crystal	space group	system	method	remark	result	experiment
ordered Al0.25Ga0.75P	#38	-	PBEsol+D3(BJ)	-	mixing energy relative to AlP and GaP in the P42/mnm structure 2.591 meV per atom	-
monoclinic arsenic selenide	-	+0.75% equibiaxial strain in (010)	r²SCAN+D3(BJ)	-	lowest optical phonon frequency at Γ (imaginary shown as negative) 19.22 cm⁻¹	-
Sr2InTaO6	C2/m	-	DD-r²SCANH+SOC	-	computed lowest direct bandgap 6.798 eV	Sr2InTaO6 (P21/c): band gap 3.84 eV (powder, diffuse reflectance)
CoPtCu10	#12	-	PBEsol+DMFT	-	largest long-lived d-shell local moment in the paramagnetic state 1.485 μ_B; largest instantaneous d-shell magnetic moment 1.768 μ_B; quasiparticle mass enhancement factor m*/mb 4.021	-
LuScGe2	Amm2	-	PBEsol	-	intrinsic resistivity at 300 K 21.3 uOhm cm	-
NbIrSn	#216	-	LDA	-	electron effective mass m* 0.22 m_0	-
Na2LiWO3F3	#146	-	LDA	doubtful: it includes the strain energy of another functional's geometry	mixing energy relative to Na3WO3F3 and Li3WO3F3 in the R3 structure 9.902 meV per atom	-
RbKZnO2	I4mm	-	N12	-	V/N 21.8 Å3/atom	-
LiSr2AgO4	P4/mmm	-	HSE06	-	lowest optical phonon frequency at Γ (imaginary shown as negative) 95.75 cm⁻¹	-
ordered Mg0.4Cd0.4Zn0.2Se	#44	-	PBEsol	-	incompressibility 52 GPa	-
AlNiCu	#99	-	HISS	-	computed band gap 0.00 eV	-
In4PAs3	Amm2	-	LDA	-	V/N 26.9 Å3/atom	-
In2Te2BrI	Cm	-	HSE06+D3	-	lowest optical phonon frequency at Γ (imaginary shown as negative) 21.66 cm⁻¹	-
Rb2AgIrCl6	#87	-	PBEsol	-	ρ 4.619 g/cm^3; mean nearest-neighbor separation 2.560 Å; lattice constant a 6.864 Å; length of lattice vector c 10.44 Å; mean Ag-site bond distance (CN = 6) 2.681 Å	-
SnGeSi4	P3m1	-	r2SCAN	-	lattice constant a 4.004 Å; length of lattice vector c 9.855 Å; ρ 3.686 g/cm^3; mean nearest-neighbor separation 2.412 Å	-
ordered HfS1.5Te0.5	#156	-	r²SCAN+D3(BJ)	-	V/N 24.3 Å3/atom	-
Ti4N5	I4/m	-	LDA (VWN)	-	computed band gap 0.00 eV	-
NaGaSi	#194	-	LDA	-	V/N 21.6 Å3/atom	-
TaWMo	#38	-	EAM (force field)	-	V/N 16.4 Å3/atom	-
Ta5Mo	#65	-	r2SCAN	-	lattice constant a 4.637 Å; unit-cell parameter b 13.97 Å; length of lattice vector c 3.259 Å; ρ 15.74 g/cm^3; mean nearest-neighbor separation 2.799 Å	-
Sc4Sb3S	#65	cell parameters taken from Sc4As3S	r2SCAN	-	density of states within about 0.2 eV of the Fermi energy 0.278 states/eV per atom	-
KYSSe	R3m	-	PET-OMat-S (machine-learned potential)	-	E_f -1.84 eV per atom	-
Ti3N	#182	-	LDA	doubtful: the average over energy may be far from the value at the Fermi level itself, and can even change the other way	density of states within about 0.2 eV of the Fermi energy 0.634 states/eV per atom	-
Sc2O3	P63/mmc	on the lattice of In2O3	BLYP	-	computed lowest direct bandgap 2.910 eV	unstrained Sc2O3 (Ia-3): band gap 5.9 eV (single crystal)
Mg6Hf2ZrIn3	#12	at p = 8 GPa	LDA	-	density of states within about 0.4 eV of the Fermi energy 0.427 states/eV per atom	-
Mg2Zn2CdS2Te3	Cm	-	PBEsol	-	direction-averaged hole mass mh (harmonic mean) 0.442 m_0; G_VRH 17.86 GPa; Hill Young's modulus EH 47.73 GPa; highest Γ-point phonon frequency of the simulation cell 341.9 cm⁻¹; mixing energy relative to Mg2Cd3S2Te3 and Mg2Zn3S2Te3 in the Imm2 structure 0.003 meV per atom; νH 0.336	-
Zr2MnTi3Nb3Au3	Cmm2	-	r2SCAN	-	ρ 9.660 g/cm^3; mean nearest-neighbor separation 2.793 Å; lattice constant a 4.703 Å; unit-cell parameter b 14.19 Å; length of lattice vector c 6.442 Å; mean Mn–neighbor distance (14 nearest neighbors) 3.053 Å	-
InGaBP3	#8	-	LDA	-	electron effective mass m* 0.34 m_0	-
HfZn5	#65	-	r2SCAN	-	computed band gap 0.00 eV	-
IrBiP	P21/c	-	PBEsol	-	E_f -0.41 eV per atom	-
Na7TaO6	#146	-	PBEsol	-	G_VRH 13.28 GPa; Hill Young's modulus EH 37.42 GPa; elastic constant C11 89.41 GPa; elastic constant C12 79.22 GPa; elastic constant C13 44.01 GPa	-
V2S5 (vanadium pentasulfide)	#15	-	r2SCAN	-	V/N 18.4 Å3/atom	-